{"formula": "rutile SnO2", "sg": "P42/mnm", "case": "-2% biaxial strain in the (001) plane", "xc": "HSE06+D3(BJ)", "calculated minimum direct band gap [eV]": 2.969, "lab value": "unstrained SnO2 (P42/mnm): optical gap = 3.63 eV (powder, diffuse reflectance)"}
{"formula": "alpha-lithium gallium oxide", "xc": "HSE06@PBE", "calculated minimum direct band gap [eV]": 5.921, "lab value": "LiGaO2 (Pna21): optical gap = 5.6 eV (at an unstated temperature, on a sample made by ion exchange)"}
{"formula": "boron nitride", "sg": "P-6m2, no. 187", "xc": "PBEsol on HSE06 bands with spin–orbit coupling", "isotropically averaged electron mobility μe at room temperature [cm2/V·s]": 35.35, "μe,ab (300 K) [cm2/V·s]": 50.94, "electron mobility along the c axis at room temperature [cm2/V·s]": 4.183, "Tr(μh)/3 at room temperature [cm2/V·s]": 92.44, "mobility of holes parallel to the basal plane at room temperature [cm2/V·s]": 134.4, "μh (∥ c, 300 K) [cm2/V·s]": 8.573, "lab value": "BN (cubic, F-43m): electron mobility = 200 cm²/(V s) (300 K), hole mobility = 500 cm²/(V s) (300 K), hole mobility = 500 cm²/(V s) (300 K, p-type, acceptor concentration 5e18 cm-3); BN (zincblende, F-43m): electron mobility = 200 cm²/(V s) (n-type, highest achieved, donor density 6e16 cm-3)"}
{"formula": "L11 CuPt", "case": "under uniaxial strain of +1.5% in the [0001] direction", "xc": "DFT (PBEsol)", "lattice parameter a [Å]": 2.694, "c-axis lattice parameter [Å]": 12.88, "mass per unit volume [g/cm³]": 15.91, "mean NN distance [Å]": 2.652, "shortest center-to-vertex distance in the Cu coordination polyhedron [Å]": 2.652, "distance from copper to the furthest atom in its first coordination sphere [Å]": 2.694, "lab value": "unstrained CuPt (L1_1 (rhombohedral, ordered), R-3m): a = 2.7, c = 12.9 Å; unstrained CuPt (rhombohedral mineral, R-3m): density = 15.63 g/cm³ (calculated from X-ray cell)"}
{"formula": "indium monoiodide", "sg": "Cmcm, no. 63", "xc": "PET-OMat-S (machine-learned potential)", "V/N [Å³/atom]": 39, "lab value": "volume = 37.35 Å³/atom (diffraction)"}
{"formula": "CoZrP", "sg": "F-43m, no. 216", "xc": "DFT (PBEsol)", "bulk modulus K [GPa]": 184}
{"formula": "SnSrGe", "sg": "P-6m2, no. 187", "xc": "DFT (PBE)", "density of states within about 0.2 eV of the Fermi energy [states/eV per atom]": 0.449, "avg. Fermi velocity vF [10⁵ m/s]": 7.361}
{"formula": "MoTiC", "sg": "P3m1, no. 156", "xc": "PET-OMat-S (machine-learned potential)", "remark": "without LO-TO splitting", "highest phonon wavenumber at q = 0 (without LO–TO splitting) [cm⁻¹]": 680}
{"formula": "cuprous bromide", "sg": "P6_3mc, no. 186", "case": "in the CuCl lattice", "xc": "DFT (PBE)", "mh* (harmonic average over directions) [mₑ]": 0.513, "lab value": "unstrained CuBr (F-43m): hole mass = 1.4 m_e (weighted average)"}
{"formula": "Ta2CSi", "sg": "Pmm2", "xc": "DFT (PBEsol)", "formation energy from the elements [eV/atom]": -0.2}
{"formula": "Al3Ag", "sg": "I4/mmm, no. 139", "case": "in the CuAl3 lattice", "xc": "vdW-DF-cx", "density of states within about 0.2 eV of the Fermi energy [states/eV per atom]": 0.316, "avg. Fermi velocity vF [10⁵ m/s]": 13.08}
{"formula": "Ag2CuRu", "sg": "P3m1", "xc": "PET-OMat-S (machine-learned potential)", "remark": "without LO-TO splitting", "highest phonon wavenumber at q = 0 (without LO–TO splitting) [cm⁻¹]": 224}
{"formula": "B3 aluminium phosphide", "xc": "DFT-LDA", "V/N [Å³/atom]": 20}
{"formula": "GeSiC2", "sg": "P-4m2", "xc": "HSE06@PBE", "calculated minimum direct band gap [eV]": 2.652}
{"formula": "MoNbTa", "sg": "P3m1, no. 156", "xc": "AM05", "formation energy from the elements [eV/atom]": -0.1}
{"formula": "TiCuAl", "sg": "F-43m", "xc": "DFT (r2SCAN)", "formation energy from the elements [eV/atom]": -0.2}
{"formula": "AgIr", "sg": "P-6m2, no. 187", "xc": "DFT (r2SCAN)", "density of states within about 0.2 eV of the Fermi energy [states/eV per atom]": 1.047, "avg. Fermi velocity vF [10⁵ m/s]": 3.467, "ħω_p (directional average) [eV]": 6.168, "intraband plasma frequency ωp (E ∥ ab) [eV]": 7.394, "Drude plasma energy ħω_p along the c axis [eV]": 2.182, "direction-averaged ρλ [10⁻¹⁶ Ω m²]": 8.732}
{"formula": "LaZn", "sg": "Pm-3m, no. 221", "case": "in the MgLa lattice", "xc": "DFT (r2SCAN)", "resistivity ρ at 300 K [μΩ cm]": 105}
{"formula": "PbHg3F8", "sg": "Pm-3m, no. 221", "xc": "DFT (PBEsol)", "remark": "doubtful: the cell and its end members may not have kept one structure", "energy of mixing ΔE_mix (reference states: PbF2 and HgF2, both in space group Fm-3m) [meV atom⁻¹]": -10.17}
{"formula": "Al2AsP", "sg": "P-4m2", "case": "1 + 1 superlattice", "xc": "DFT (PBEsol)", "V/N [Å³/atom]": 22}
{"formula": "NaGe2", "sg": "P-3m1, no. 164", "xc": "r²SCAN+D3(BJ)", "V/N [Å³/atom]": 23}
{"formula": "L12 In3Y", "case": "biaxial ε∥ = +1%, (001) plane", "xc": "PET-MAD-S 1.6 (machine-learned potential)", "energy difference ΔE with respect to the unstrained lattice [meV atom⁻¹]": 1.222, "mean in-plane stress σ∥ (positive = tensile) [GPa]": 0.792}
{"formula": "perovskite potassium magnesium trifluoride", "sg": "Pm-3m, no. 221", "case": "3 GPa", "xc": "PET-OMat-S (machine-learned potential)", "orientation-averaged phonon thermal conductivity at room temperature [W/mK]": 7.165, "mean κ_lat of the monoisotopic crystal at room temperature [W/mK]": 7.224, "lab value": "KMgF3 (Pm-3m) at ambient pressure: thermal conductivity = 10 W/(m K) (295 K)"}
{"formula": "SiSn", "sg": "P-6m2, no. 187", "case": "biaxial ε∥ = +1.5%, (0001) plane", "xc": "PET-OMat-S (machine-learned potential)", "energy difference ΔE with respect to the unstrained lattice [meV atom⁻¹]": 4.930, "mean in-plane stress σ∥ (positive = tensile) [GPa]": 1.852}
{"formula": "Li", "sg": "Im-3m", "xc": "DFT (PBEsol)", "bulk modulus K [GPa]": 13, "lab value": "bulk modulus = 11.5 GPa (compressibility)"}
{"formula": "SrCaZnN2", "sg": "Cmcm", "xc": "DFT (PBEsol)", "polycrystalline shear wave velocity [km/s]": 3.085, "Debye characteristic temperature from elastic data [K]": 396.1}
{"formula": "TiZrC", "sg": "R3m, no. 160", "xc": "DFT (r2SCAN)", "formation energy from the elements [eV/atom]": -0.7}
{"formula": "B3N2P", "sg": "I-4m2", "case": "+1% biaxial strain in the (100) plane", "xc": "AM05", "V/N [Å³/atom]": 8}
{"formula": "Ti2CN", "sg": "R-3m, no. 166", "case": "in the Hf2CN lattice", "xc": "DFT (PBEsol)", "mean NN distance [Å]": 2.272, "mean bond length between the Ti site and its 6 nearest neighbours [Å]": 2.279}
{"formula": "AlBN2", "sg": "R3m", "case": "-1.6% biaxial strain in the (0001) plane", "xc": "DFT (r2SCAN)", "calculated VBM–CBM gap [eV]": 3.5}
{"formula": "defect chalcopyrite mercury gallium telluride", "xc": "DFT (r2SCAN)", "mh* (harmonic average over directions) [mₑ]": 0.200}
{"formula": "ZnBeS2", "sg": "P-4m2, no. 115", "xc": "DFT (PBE)", "V/N [Å³/atom]": 17}